First-principles data

compound, space group, case, functional, remark, result, measured
Sc2Co2Si, "C2/c, monoclinic", -, r2SCAN, -, a 8.764 angstrom; b-axis lattice constant 5.019 angstrom; cell parameter along the c axis 7.012 angstrom; volumetric mass density 5.218 g/cm3; average nearest-neighbor distance ⟨d_NN⟩ 2.453 angstrom; angle between the a and c axes of the conventional cell 103.2 deg, -
MgRh2, Fd-3m, "Pt substituting for Rh, 1 in 16", r2SCAN, -, energy of substitution -0.69 eV, -
Ti3Ir2In3, "P-62m, hexagonal", "(10-10) slab, 6.3 Å film", BEEF-vdW, -, "near-Fermi-level density of states (DOS, window half-width ≈ 0.2 eV) 0.842 states/eV per atom", -
InGa4AlP6, "Pmm2, orthorhombic", "Sn atom occupying a Ga lattice site (site 2 of 4), 1 in 8", PBEsol, -, energy of substitution 1.67 eV, -
Y4Cd4AlGa3, "Imm2, orthorhombic", -, PBEsol, doubtful: the cell and its end members may not have kept one structure, enthalpy of mixing ΔH_mix from the P63/mmc end members YCdAl and YCdGa 0.400 meV atom⁻¹, -
Ca4GeTeSe4, "I4/m, tetragonal", -, HSE06, -, enthalpy of mixing ΔH_mix from the I4 end members Ca4GeSe5 and Ca4GeTe5 16.34 meV atom⁻¹, -
RuCu, -, "(11-20)-cut slab, about 8 Å thick, with Mn for the outermost Ru", r2SCAN, doubtful, work function 4.11 eV, -
CoSnF6, "R-3, rhombohedral", "(10-10) slab, 7.6 Å film", r2SCAN, -, γ_surf 0.82 J m⁻², -
AgPb2ClBr4, "C2/m, monoclinic", -, MS1, doubtful: it includes the strain energy of another functional's geometry, E_f -0.79 eV per atom, -
Li2AgI3, "Cmc2_1, orthorhombic", -, PBEsol, -, average distance from Li to its 4 nearest neighbors 2.739 angstrom, -
Ga2AlPAs2, "C2, monoclinic", "neutral As vacancy (site 3 of 4), 48-atom cell", PBEsol, doubtful, net magnetic moment of the simulation cell (spin only) 0.500 μB; largest local spin magnetic moment μ_spin 0.034 μB, -
K2BF6, "Cm, monoclinic", -, r2SCAN+rVV10, -, atomic volume 14.0 Å³/atom, -
LaRhAsF, "P4/nmm, tetragonal", -, OFR2, doubtful: it includes the strain energy of another functional's geometry, E_f -2.10 eV per atom, -
magnesium sesquicarbide (Mg2C3), "C2/m, monoclinic", "(010) slab, 9.3 Å film", r2SCAN, -, computed band gap 2.09 eV, -
Cd2GeAs4, "Pnma, orthorhombic", "Pd atom occupying a Cd lattice site, 1 in 8", SevenNet-l3i5 (machine-learned potential), -, energy of substitution 0.11 eV, -
CoNi2Sn4, "R-3m, rhombohedral", "Al atom occupying a Ni lattice site, 12.5% Al", r2SCAN, -, "near-Fermi-level density of states (DOS, window half-width ≈ 0.4 eV) 0.501 states/eV per atom", -
ScPd2Cu, "P4/mmm, tetragonal", "Zn atom occupying a Cu lattice site, 1 in 8", PBEsol, -, energy of substitution 0.19 eV, -
Ta5Rh4Pt, "P4/mmm, tetragonal", "(101) slab, 5.6 Å film", HSE06, -, work function 4.23 eV, -
Mg3CdO4, "Pmn2_1, orthorhombic", "Cu atom occupying a Cd lattice site, 1 in 4", PBEsol, -, net magnetic moment of the simulation cell (spin only) 1 μB; largest local spin magnetic moment μ_spin 0.601 μB, -
In5As3S3, "Pm, monoclinic", -, r2SCAN, -, a 4.193 angstrom; b-axis lattice constant 12.53 angstrom; cell parameter along the c axis 5.997 angstrom, -
VPt3Zn2, "P4/mmm, tetragonal", "(101) slab, 10.7 Å film", PBEsol, -, work function 4.87 eV, -
Cs2CuAuI6, "I4/mmm, tetragonal", "(100) slab, 4.0 Å film", r2SCAN, -, ionization potential 5.17 eV, -
TiTa4NbC6, "P3m1, trigonal", "neutral Ta vacancy (site 3 of 4), 48-atom cell, from the pure elements", HSE06, doubtful: it includes the strain energy of another functional's geometry, defect formation energy 4.37 eV, -
Cs3AlGa2Bi3H3, "R3, rhombohedral", -, r2SCAN, -, E_f -0.36 eV per atom, -
Ca4ZrPd5, -, "(110)-cut slab, about 10 Å thick ({110} on the underlying cubic axes)", HSE06, -, computed band gap 0.00 eV, -
NiYb, "Pnma, orthorhombic", -, HSE06, doubtful: it includes the strain energy of another functional's geometry, E_f -0.05 eV per atom, formation enthalpy = -56 kJ/mol (direct reaction calorimetry)
Co3Pt2Ni3, "Pmmm, orthorhombic", -, PBEsol, -, net magnetic moment μ 1.04 Bohr magnetons per atom, -
RbScGeBr6, "P312, trigonal", "Ti atom occupying a Sc lattice site, 1 in 6", r2SCAN, -, net magnetic moment of the simulation cell (spin only) 1 μB; largest local spin magnetic moment μ_spin 0.923 μB, -
KInO2, "P6_3/mmc, hexagonal", "(11-20) slab, 5.0 Å film", r2SCAN, -, computed direct band gap 2.263 eV, -
mercury sulfide (HgS), "Pmn2_1, orthorhombic", "(100) slab, 3.8 Å film", HSEsol, -, CBM depth below vacuum 3.97 eV, -
K2AgAs, "Cmcm, orthorhombic", -, r2SCANh, -, computed widest DOS gap near the Fermi level E_F 1.924 eV; computed electronic gap between occupied and empty levels 1.924 eV, -
SmRh2Si2, "Fmmm, orthorhombic", -, PBEsol+U, "doubtful: the run may have ended in a false, metastable or unconverged electronic or spin state", atomic volume 17.1 Å³/atom, -